Computed values

[GGA-PBEsol] epsilon-Ti2N [P42/mnm]: density of states within about 0.2 eV of the Fermi energy = 0.492 states/eV per atom
[r²SCAN] WN (tungsten mononitride) [P-62m, no. 189]: density of states within about 0.2 eV of the Fermi energy = 0.793 states/eV per atom
[GGA-PBEsol] Al2CoRu [P4/mmm, no. 123], -2.4% equibiaxial strain in (001), other strain components zero: density of states within about 0.2 eV of the Fermi energy = 0.519 states/eV per atom, Fermi velocity averaged over the Fermi surface = 4.179 10⁵ m/s, strain-induced change in total energy = 22.14 meV atom⁻¹, direction-averaged in-plane stress σ_ip (positive for tension) = -12.45 GPa
[GGA-PBE] epsilon-Ag3Sn, +1.6% uniaxial deformation along [001]: V/N = 19.5 Å³ per atom [measured: unstrained Ag3Sn (Pmmn): volume = 18.49 Å³/atom (diffraction)]
[HSE06@PBE] Zn4Sn2SiGeO12 [R3], at 10 GPa: theoretical lowest direct band-gap energy E_dir = 3.800 eV
[optB88-vdW] ordered Sc0.5Ga0.5N [R-3m, no. 166]: V/N = 10.6 Å³ per atom
[optB88-vdW] SSeZr [P3m1, no. 156]: bulk modulus K = 38 GPa
[r²SCAN] InGaSeTe [Fmmm]: lattice parameter a = 6.585 Å, length of lattice vector b = 11.76 Å, lattice constant c = 11.89 Å, crystallographic density D_x = 5.645 g/cm^3, mean nearest-neighbour distance = 2.704 Å, min. Ga–1NN distance = 2.439 Å
[MS2] Cd3S4Sn [R-3m, no. 166], using the Cd3GeS4 cell parameters: density of states within about 0.2 eV of the Fermi energy = 0.144 states/eV per atom
[HSE] MgPb2SeTe2 [P3m1, no. 156], under 3 GPa pressure: theoretical bandgap = 0.47 eV
[HSE06@PBE] ordered In0.5Al0.5GaO3 [Cm, no. 8]: theoretical lowest direct band-gap energy E_dir = 4.051 eV
[PBEsol+D3(BJ)] monoclinic silver antimony sulfide [C2/c, no. 15] (remark: doubtful: it includes the strain energy of another functional's geometry): formation enthalpy = -0.22 eV/atom [measured: AgSbS2 (phase not stated): formation enthalpy = -103 kJ/mol (298 K, EMF)]
[rev-vdW-DF2] BrNSb4 [P3m1, no. 156]: theoretical bandgap = 0.00 eV
[GGA-PBEsol] ordered TiSe0.5S0.5 [P-6m2, no. 187] (remark: without LO-TO splitting): highest Γ-point phonon frequency = 336 cm-1
[GGA-PBE] Ba2BiO6Ta [Fm-3m, no. 225]: V/N = 16.3 Å³ per atom
[PBE0@PBE] Sr2HfPbO6 [Fm-3m], at 3 GPa: theoretical lowest direct band-gap energy E_dir = 5.246 eV